## ordered Ga₀.₅Al₀.₅P (P3m1), biaxially strained by +1% in the (0001) plane
PET-MAD-S 1.6 (machine-learned potential) results
volume per atom: 20.8 A^3/atom

## Ba₄N₂S (Fd3̄m)
r2SCAN-L results
volume per atom: 31.1 A^3/atom

## Co7Ag (Fmm2), +3% biaxial strain in the (001) plane
PBEsol results
volume per atom: 11.5 A^3/atom

## MnFe₆Ge₆ (P6/mmm), [112̄0] axis strained uniaxially by -1%
r²SCAN results
volume per atom: 13.5 A^3/atom

## rhombohedral LaAlO3 (R-3c), +1.5% shear strain between [0001] and [11-20]
PBEsol results
photon energy at which the absorption coefficient reaches 10 μm⁻¹: 4.874 eV
reflectance at 589 nm: 14.88 %
refractive index n (λ = 589 nm): 2.256
extinction coefficient k at 589 nm: 0.000
refractive index n (λ = 193 nm): 2.432
extinction coefficient k at 193 nm: 0.668
lab value: unstrained LaAlO3 (R-3c): refractive index = 2 (single crystal, at 611 nm)

## YTiTa₂O₈ (I4̄)
PBEsol results
remark: doubtful: the gap is so narrow that the bands may be crossed or inverted
calculated bandgap: 0.08 eV

## AlIn2GaP3Sb (Pm)
r²SCAN results
volume per atom: 25.1 A^3/atom

## In2CdS4 (Fd-3m)
PBEsol results
hole effective mass (harmonic mean over directions): 0.932 m_0
lab value: hole mass = 0.3 m_e

## Pb₂SnZr₃O₉ (P4/mmm)
PBE0@PBE results
calculated bandgap: 3.83 eV

## Ca₄NiSe₆ (R3̄c)
HSE06 results
calculated bandgap: 0.55 eV

## C3H9ClGe (P21/m), at 4 GPa
optB88-vdW results
electron band mass: 1.26 m_0

## Mn₂AlB₂ MAB phase, biaxially strained by -2.4% in the (100) plane
HISS results
mean density of states in a window of roughly ±0.2 eV centred on E_F: 0.178 states/eV per atom
DOS spin polarization near E_F: -15.69 %
highest spin magnetic moment among all atomic sites: 0.837 μB
lab value: unstrained Mn2AlB2 (Cmmm): ordered moment = 0.71 μB (for Mn, 1.6 K, neutron powder diffraction)

## alpha-cristobalite GeO₂ (P4₁2₁2)
r2SCAN-L results
volume per atom: 14.3 A^3/atom
lab value: GeO2 (P42/mnm): volume = 9.23 Å³/atom (diffraction)

## Ti₃WCu₂ (P4/mmm)
WC results
volume per atom: 14.6 A^3/atom

## C10H12O8 (P-1), at 1 GPa
HSE06+D3 results
largest C–ligand distance in the first coordination shell: 1.498 Å
relative volume variation: -6.385 %

## RuCo₅Cu₂ (P6̄m2), shear strain of +1.12% between the [112̄0] and [0001] directions
MACE-MPA-0 (machine-learned potential) results
elastic strain energy: 0.304 meV/atom
shear stress τ: 0.741 GPa